Calculated properties

CaAsTe3 (R-3), sheet, 2 layers
functional: PBE+D3(BJ)
calculated smallest direct gap: 0.813 eV

scheelite-type SrMoO4 (I41/a), (001) surface, 9.1 Å film
functional: PBEsol
calculated smallest direct gap: 3.676 eV

BiSbTe3 (#12), two-dimensional (2D) nanosheet, 1 layer thick
functional: HSE06
calculated smallest direct gap: 1.365 eV

hexagonal-diamond Ge
functional: HSE06
calculated smallest direct gap: 0.399 eV

MgSiO3 ilmenite(0001) slab, 13.7 Å thin film
functional: HSE06@PBE
calculated smallest direct gap: 5.539 eV
measured: bulk MgSiO3 (enstatite, Pbca): band gap = 8.8 eV (300 K, normal-incidence specular reflectance)

InS (#194), two-dimensional (2D) nanosheet, 2 ML
functional: rev-vdW-DF2
calculated smallest direct gap: 1.331 eV
measured: bulk InS (β, orthorhombic): smallest direct gap = 2.58 eV

Zr3HfSe8 (Pmm2)
functional: HSE06@PBE
calculated smallest direct gap: 1.469 eV

ZrSiO4 (I41/amd), (110) surface, 4.7 Å film
functional: PBE
calculated smallest direct gap: 3.962 eV

KYC4(010) slab (#12), 5.8 Å thin film
functional: PBE
calculated smallest direct gap: 2.422 eV

4H-SiC(10-10) slab (#186), H-terminated 5.4 Å slab
functional: PBEsol+D3(BJ)
calculated smallest direct gap: 3.153 eV
measured: bulk SiC (3C, F-43m): smallest direct gap = 5.8 eV (X5v-X1c critical point transition, assigned with band calculation, reflectivity)

BAs (Fmm2)
functional: HSE06
calculated smallest direct gap: 1.076 eV
measured: BAs (zinc blende, F-43m): smallest direct gap = 4.12 eV (300 K, spectroscopic ellipsometry)

Na4H3F (P4/mmm), (110) surface, 9.6 Å film
functional: HSE06@PBE
calculated smallest direct gap: 4.357 eV